Calculated properties

Formula; Symmetry; Functional; Result; observed
Sr2MgMoO6 (strontium magnesium molybdenum oxide); I4/m; DFT-HSE06; computed energy gap 3.54 eV; band gap = 2.7 eV (powder, diffuse reflectance)
CaCu4As2; R-3m; DFT-r2SCAN; "modulus of rigidity 22 GPa; Young's modulus 61 GPa"; -
K2IrH7; Imm2; DFT-r2SCAN; mean atomic volume 14.5 Å³/atom; -
SrFeOS; I2_12_12_1; DFT-r2SCAN; formation energy -1.67 eV atom⁻¹; -